DFT (PBEsol) run on CaSc2HfO6 in R-3 finished: V/N = 13.8 Å³ per atom
MACE-MPA-0 (machine-learned potential) run on Cd₃ZnSe₄ in R3m finished: V/N = 28.5 Å³ per atom
PET-OMat-S (machine-learned potential) run on rhombohedral lanthanum aluminate finished: V/N = 11.1 Å³ per atom [measured: volume 11.05 Å³/atom (diffraction)]
HISS run on Ti₂CAs in P6₃/mmc finished: V/N = 12.9 Å³ per atom